RuZnO₄ (P2/c) was studied in r2SCAN, where its bulk modulus K equals 162 GPa.

KSb₂Se₄ (P-1) was studied in an optimally tuned hybrid with spin-orbit coupling, where its calculated E_gap equals 1.8 eV.

Within r2SCAN+rVV10, Ce5AgSn3 (P63/mcm) is found to have a magnetic moment of 0.8 μB/atom.

A (110) slab of Ag₃La₂₀LiS₃₂ (I-4) was studied in r2SCAN, where its surface formation energy equals 0.6 J m⁻².

Zn₂CdMg₂S₅ (I-4m2) was studied in r2SCAN, where its calculated Eg (direct) equals 2.81 eV.

Within RPBE, Pd₁₀Ba₂H (Cmm2) (remark: +0.57 eV and +0.21 eV on other faces) is found to have a RPBE-calculated oxygen adsorption energy ΔE_O* of 0.22 eV.

A (001) slab of MgAg₂GeSe₄ (I-4) was studied in r2SCAN (remark: may be polar), where its surface formation energy equals 0.5 J m⁻².

When Cr2B (I4/mcm) is measured, the volume is 9.67 Å³/atom (diffraction). Within r2SCAN, orthorhombic dichromium boride is found to have a mean atomic volume of 9 Å3/atom.

Within HSE06, HfCu₂Ca₂S₅ (C2/m) is found to have a calculated Eg (direct) of 1.79 eV, a density of 4.19 g/cm^3 and an E_compound − E_competing phases of 86 meV per atom.

Within r2SCAN, averaged at 300 K, over all directions, TaCu₂TlS₄ (Ama2) is found to have a direction-averaged hole mass of 1.70 mₑ.

Ge₃Sb₄O₁₂ (I-43d) was studied in r2SCAN+rVV10, where its calculated E_gap equals 3.9 eV.

Within the study of a defect (r2SCAN+rVV10, against HSE06's band edges), a Zn-on-Ga substitution (ZnGa) in Ga₇Te₁₀ (R32) is found to have a ΔEf of the defect at midgap under optimal growth conditions for its formation of 0.24 eV.